Computed values

We ran SevenNet-0 (machine-learned potential) on CdZn₃Se₂Te₂ (No. 156) and found that its frequency of the lowest Γ-point optical mode (negative values denote imaginary frequencies) is 28.94 cm-1. We ran OFR2 on AgGeSeS₂ (No. 12) (remark: doubtful: it includes the strain energy of another functional's geometry) and found that its enthalpy of formation is -0.20 eV per atom. We ran DFT-HSE06 on WCr₄ (110) (No. 87) (slab thickness = 13.7 Å) (remark: doubtful: it includes the strain energy of another functional's geometry) and found that its E_surf is 3.84 J/m^2. When YMnFeGe₂ (100) (No. 119) (slab thickness = 7.8 Å) is calculated with DFT-r2SCAN, the magnetic moment per atom is 1.18 Bohr magnetons per atom. We ran DFT (LDA) on La8GeSe4S3 (R-3m) and found that its bulk modulus B is 84 GPa. When Ba₂IrO₆ (111) (No. 225) (slab thickness = 14.0 Å) is calculated with DFT (LDA), the work function Φ is 5.03 eV. We ran DFT-HSE06 on a neutral Sr vacancy (next to 2 Ga and 5 Zn) in Sr4Zn3Ga (Pmm2) (32-atom cell) and found that its density of states within about 0.4 eV of the Fermi energy is 0.653 states/eV per atom. We ran DFT-r2SCAN on CaBi₂O₄ (No. 12) and found that its computed band gap E_g is 2.18 eV. We ran PBEsol+D3 on K₂PbSeTe (010) (No. 11) (slab thickness = 11.3 Å) and found that its electron affinity (EA) is 2.58 eV. We ran mBEEF on a neutral Si-site vacancy in Y₃PdZn₃Si₂ (No. 157) (27-site supercell, all Δμ = 0 relative to the elemental phases) (remark: doubtful: it includes the strain energy of another functional's geometry) and found that its formation enthalpy is 2.01 eV. We ran SG4 on antiperovskite Sc₃InN and found that its density of states within about 0.4 eV of the Fermi energy is 0.460 states/eV per atom. We ran GAM on C14 Laves phase ScTc₂ (101̄0) (No. 194) (slab thickness = 13.5 Å) and found that its density of states within about 0.2 eV of the Fermi energy is 1.027 states/eV per atom. We ran DFT-r2SCAN on SnSi₉ (No. 8) and found that its unit-cell parameter a is 6.799 angstrom, its unit-cell edge length b is 19.63 angstrom and its c lattice constant is 3.921 angstrom. We ran DFT (LDA) on YScN₂ (110) (No. 141) (slab thickness = 6.6 Å) (remark: doubtful: it includes the strain energy of another functional's geometry) and found that its E_surf is 2.30 J/m^2. When Zr at the Ta position (next to 12 Cr, 3 Hf and 1 Ta) in HfTa₂Cr₈Al (No. 156) (1/6 substitution) is calculated with DFT-r2SCAN, the substitution energy E_sub is 0.56 eV. We ran DFT (LDA) on neutral In on the S site (site 2 of 4) in InGa₃S₄ (No. 160) (32-site supercell, all Δμ = 0 relative to the elemental phases) (remark: doubtful: it includes the strain energy of another functional's geometry) and found that its formation enthalpy is 2.86 eV. We ran DFT-r2SCAN on Cu at the Zn position in PbCd₂ZnSe₄ (No. 8) (1/4 substitution) and found that its unit-cell parameter a is 15.45 angstrom, its unit-cell edge length b is 4.254 angstrom, its c lattice constant is 8.050 angstrom, its average nearest-neighbor distance at the 4-coordinate dopant site is 2.420 angstrom and its relative variation of the volume per atom is -0.908 %. We ran SOGGA on a (100) film of CaZn2Al2 (about 8 Å thick, with Ge for the outermost Al) (remark: doubtful) and found that its density of states within about 0.2 eV of the Fermi energy is 0.335 states/eV per atom. When TiNb₂Ru₃ (No. 164) is calculated with SevenNet-0 (machine-learned potential), the atomic volume is 15.7 A^3/atom. We ran DFT-PBEsol on Fe₂AlB₂ MAB phase and found that its magnetic moment per atom is 0.47 Bohr magnetons per atom. When Fe2AlB2 (Cmmm) is measured, the saturation moment per atom is 0.5 μB (orthorhombic AlFe2B2 type, powder, SQUID magnetometry). We ran DFT (LDA) on Sn₄SeSTe₂ (No. 6) and found that its enthalpy of formation is -0.34 eV per atom. When InGa₄PN₃Sb (No. 8) is calculated with DFT-r2SCAN, the atomic volume is 16.6 A^3/atom. When the (100) surface of Cu8Ge (I4/mmm) (3.8 Å film) is calculated with DFT-HSE06 (remark: doubtful), the density of states within about 0.2 eV of the Fermi energy is 0.268 states/eV per atom. We ran r2SCAN+rVV10 on Sc₄FeGa₃ (110) (No. 123) (slab thickness = 9.1 Å) and found that its work function Φ is 3.86 eV. We ran HSE06+D3(BJ) on In₉Ga₃SbSe₁₁ (No. 8) (closely spaced impurity pair) and found that its computed widest band gap in the vicinity of the Fermi level is 1.052 eV and its computed energy gap between occupied and unoccupied states is 1.052 eV. When HfNiGe₂ (100) (No. 129) (slab thickness = 3.8 Å) is calculated with DFT-HSE06 (remark: doubtful), the density of states within about 0.2 eV of the Fermi energy is 0.626 states/eV per atom. We ran DFT-r2SCAN on the (100) surface of RuO2 (P42/mnm) (8.9 Å film) and found that its work function Φ is 5.78 eV. Experiment gives RuO2 (P42/mnm) a work function of 4.9 eV. We ran DFT-r2SCAN on Au4Pd3 (Immm) and found that its ρ is 16.07 g/cc, its mean nearest-neighbour distance is 2.829 angstrom, its unit-cell parameter a is 2.873 angstrom, its unit-cell edge length b is 3.958 angstrom, its c lattice constant is 20.13 angstrom and its average nearest-neighbor distance around Pd (CN = 12) is 2.847 angstrom. We ran DFT-r2SCAN on KInTe₂ (No. 140) and found that its atomic volume is 35.2 A^3/atom. When KInTe2 (I4/mcm) is measured, the volume is 33.78 Å³/atom (296 K, diffraction). When a neutral Pb-site vacancy (next to 3 S and 3 Se) in Pb₇SnS₆Se₂ (No. 2) (32-site supercell, all Δμ = 0 relative to the elemental phases) is calculated with DFT-PBEsol, the formation enthalpy is 1.58 eV. When CuAl₄ (No. 139) is calculated with DFT-r2SCAN, the unit-cell parameter a is 2.811 angstrom, the c lattice constant is 18.69 angstrom, the ρ is 3.856 g/cc, the mean nearest-neighbour distance is 2.679 angstrom and the minimum distance between any two atoms is 2.591 angstrom. When Ru₂AgCu₃ (010) (No. 38) (slab thickness = 7.5 Å) is calculated with DFT-HSE06 (remark: doubtful: it includes the strain energy of another functional's geometry), the E_surf is 1.30 J/m^2.